GaLaMg (P-62m); LAK; calculated band gap Eg 0.00 eV
Hg2SiO4 (Fddd), antimony-for-silicon substitution (Sb_{Si}), sublattice concentration 1/4; mBJ (remark: doubtful); total magnetic moment per cell 0.285 μ_B; highest spin magnetic moment among all atomic sites 0.021 μ_B
InGaBP3 (P3m1), neutral Ga-on-P antisite (next to 3 B), 24-atom cell, from the pure elements; MACE-MPA-0 (machine-learned potential); E_form -0.12 eV
Ga3InAl2Sb6 (C2); GGA-PBEsol; In–neighbour distance averaged over the 6 closest atoms 3.035 Å; Al–neighbour distance averaged over the 6 closest atoms 2.916 Å
InNbScC (10-10) (P63mc), film thickness 8.4 Å; GGA-PBE; work function 3.51 eV
MgC2 (001) (I4/mmm), film thickness 14.1 Å; HSE06@PBE; calculated band gap Eg 3.34 eV
Ni2B (101) (I4/mcm), film thickness 4.9 Å; GGA-PBE; work function 4.96 eV
In2PAs (11-20) (R-3m), film thickness 3.9 Å; GGA-PBEsol; surface energy per unit area 0.56 J/m²
Sn3CdO4 (Amm2), atomically thin sheet, 1 ML; DFT-LDA (remark: doubtful); IP 5.47 eV
GaScIn2O6 (R3); GGA-PBE; volume per atom 12.1 Å^3/atom
GaInSe3 (R3m); r2SCAN+rVV10; electron effective mass m* 0.12 m0
AlGa5N6 (P31m), neutral nitrogen vacancy (V_{N}) (site 3 of 3), 36 atoms per supercell, pure elements as reference; MACE-MPA-0 (machine-learned potential); E_form 3.97 eV
tetragonal Cu3Ba2YO6; LAK; density of states within about 0.4 eV of the Fermi energy 0.227 states/eV per atom
BiZnCaF (100) (P4/nmm), film thickness 8.4 Å; HSE06@PBE; conduction band minimum below the vacuum level 2.37 eV
CoFeReTi (110) (P4mm), film thickness 6.2 Å; DFT-LDA; mean distance to the closest neighbouring atom 2.379 Å; film thickness (nucleus to nucleus) 4.390 Å; shortest interatomic distance d_min 2.334 Å
B2 IrAl (Pm-3m); r²SCAN (remark: doubtful: it includes the strain energy of another functional's geometry); formation energy per atom -1.06 eV per atom [observed: formation enthalpy -185.5 kJ/mol (powder, direct synthesis calorimetry)]
epsilon-InSe, tin-for-indium substitution (Sn_{In}) (site 2 of 2), (0001)-oriented, in-plane biaxial strain of +1.5%, 1 of 16 sites doped; PBE+D3(BJ) (remark: doubtful: the moment doesn't fit the electron count, so bands are partly filled on this k-mesh); total magnetic moment per cell 0.556 μ_B; highest spin magnetic moment among all atomic sites 0.065 μ_B
Ge5Si (P3m1); r²SCAN; calculated band gap Eg 0.42 eV
MoNbS3Se (P3m1), tellurium-for-sulfur substitution (Te_{S}) (site 2 of 3), sublattice concentration 1/12; GFN1-xTB (tight binding); density of states within about 0.4 eV of the Fermi energy 0.559 states/eV per atom
WMo2O9 (Cmmm); r2SCAN+rVV10; VRH shear modulus G 115.4 GPa; Hill-averaged Young's modulus 286.3 GPa; maximum zone-centre vibrational frequency of the computational cell 965.5 cm⁻¹; polycrystalline Poisson's ratio ν (Hill average) 0.240; polycrystalline longitudinal elastic wave velocity vl 8.341 km s⁻¹; transverse elastic wave velocity in the polycrystal 4.878 km s⁻¹
Ti2ZrPb3O9 (P4mm), indium-for-lead substitution (In_{Pb}) (site 3 of 3), sublattice concentration 1/6; GGA-PBE (remark: doubtful); total magnetic moment per cell 0.375 μ_B; highest spin magnetic moment among all atomic sites 0.076 μ_B
Zn2BeSSe2 (11-20) (P3m1), film thickness 7.6 Å; GGA-PBEsol; calculated minimum direct energy gap 2.501 eV
Hf5C3N2 (R-3m), neutral Hf vacancy (next to 6 N), 30-atom cell; r²SCAN; mean radial shift ⟨Δr⟩ of the defect's first neighbours (negative if inward) 0.159 Å; greatest distance moved by any host atom 0.166 Å
W2Mo2S7Se (Pm), sheet, 1 layer; PBE0@PBE (remark: doubtful); IP 6.20 eV